With DFT-PBE, we obtain for 2H-Si ((101̄0) biaxial strain, ε∥ = +1%, ε⊥ = 0) (remark: without LO-TO splitting) a highest zone-center phonon frequency of 490 cm⁻¹. As measured, unstrained Si (4-layer polytype, P63/mmc) has a highest zone-centre phonon of 516 cm⁻¹ (powder, Raman at room temperature).
Calculations on Janus SnSSe [P3m1] ((0001) biaxial strain, ε∥ = +1%, ε⊥ = 0) with GW (G₀W₀@PBE) yield a theoretical band gap of 1.25 eV. In the lab, SnSSe (alloy, P-3m1) shows a band gap of 1.59 eV (nanostructure, diffuse reflectance).
Calculations on NaLiNb2O6 [R3] with revPBE (remark: doubtful: it includes the strain energy of another functional's geometry) yield a formation energy of -2.42 eV per atom.
Calculations on magnesium zinc oxide (MgZn₃O₄) [Cc] with HSE06@PBE yield a theoretical smallest direct gap of 3.149 eV. In experiments on Mg0.25Zn0.75O (alloy, wurtzite, P63mc), the band gap is 3.8 eV (film, 300 K, optical absorption).
With DFT (LDA), we obtain for 1T-PtSe₂ (under an applied pressure of 1 GPa) a density of states within about 0.2 eV of the Fermi level of 0.255 states/eV per atom and a mean Fermi velocity of 4.870 10⁵ m/s.
Calculations on the Fe-Co-Ni compound Fe₄CoNi₂ [R3̄m] with WC yield a net magnetic moment of 1.97 μB per atom.
Calculations on yttrium scandium indium nitride (YSc₂In₃N₆) [C2] with rSCAN (remark: doubtful: it includes the strain energy of another functional's geometry) yield a formation energy of -1.01 eV per atom.
Calculations on GeSi₅N₈ [Pm] with GFN1-xTB (tight binding) yield a mean electron effective mass of 0.88 electron masses.
Calculations on InAl3SbAs3 [Cm] with DFT-PBEsol (remark: without LO-TO splitting) yield a highest zone-center phonon frequency of 354 cm⁻¹.
With vdW-DF, we obtain for yttrium iron cobalt boride (Y₂FeCo₃B₄) [C222] (+3.6% [001] uniaxial strain, lateral dimensions fixed) a theoretical band gap of 0.00 eV.
With DFT-PBEsol, we obtain for cubic perovskite SrNbO₃ [Pm3̄m] a density of 5.848 g/cm³, a mean distance to the nearest neighbour of 2.176 Å, a lattice constant a of 4.018 Å and a mean distance from the Nb site to its 6 nearest neighbours of 2.009 Å. Experiment gives SrNbO3 (Pm-3m) a = 4.02 Å (cubic perovskite).
With DFT-r2SCAN, we obtain for Cd₂PbSSe₂ [I4̄m2] (at the lattice parameters of Cd₂HgSSe₂) a mean electron effective mass of 0.28 electron masses.
Calculations on AsSbSTe₂ [R3m] (under an applied pressure of 4 GPa) with PBE+D3(BJ) (remark: without LO-TO splitting) yield a highest zone-center phonon frequency of 221 cm⁻¹.
With SevenNet-0 (machine-learned potential), we obtain for Ti₄WCN₄ [Imm2] a lowest optical phonon at the zone centre (negative if imaginary) of 56.96 cm⁻¹.
With PBEsol+D3, we obtain for gallium aluminum nitride (Ga₃AlN₄) [P3m1] a hole mass (harmonic mean over directions) of 0.520 m_e.
With PET-OMat-S (machine-learned potential), we obtain for mercury zinc tin sulfide (HgZnSnS₄) [I4̄] a volume of 25.5 Å³ per atom.
With MACE-MPA-0 (machine-learned potential), we obtain for CuWO4 [P-1] (-1% uniaxial strain along [010]) an energy relative to the unstrained cell of 0.496 meV/atom and a uniaxial stress, positive in tension of -1.330 GPa.
With GFN1-xTB (tight binding), we obtain for tantalum niobium sulfide (TaNb₃S₈) [P6̄m2] (remark: doubtful: it relaxed to a cell whose proportions differ from the given one's by over 8%) a density of states within about 0.4 eV of the Fermi level of 0.903 states/eV per atom.
Calculations on hexagonal MoP (biaxially strained by -1% in the (101̄0) plane) with DFT-r2SCAN yield a lowest optical phonon at the zone centre (negative if imaginary) of 406.0 cm⁻¹.
Calculations on sodium lithium niobium oxide (Na₃LiNb₄O₁₂) [C2] (biaxially strained by -0.75% in the (001) plane) with DFT-PBEsol yield a volume of 13.3 Å³ per atom.
Calculations on calcium tin zirconium oxide (CaSnZr₂O₆) [P4/mmm] with DFT-PBEsol yield a density of 5.213 g/cm³, a mean distance to the nearest neighbour of 2.218 Å, a lattice constant a of 4.112 Å, a lattice constant c of 8.236 Å and a mean distance from the Ca site to its 12 nearest neighbours of 2.870 Å.
With DFT-PBE, we obtain for GaNiO3 [R-3] (remark: not the ground state; doubtful: it includes the strain energy of another functional's geometry) a formation energy of -1.17 eV per atom.
With PET-OMat-S (machine-learned potential), we obtain for CoNiSi4 [P4/mmm] a formation energy of -0.43 eV per atom.
With MEAM (force field), we obtain for the Co-Pd compound Co₆Pd [C2/m] (biaxially strained by -1.2% in the (001) plane) an energy relative to the unstrained cell of 3.920 meV/atom and a mean in-plane stress, positive in tension of -4.437 GPa.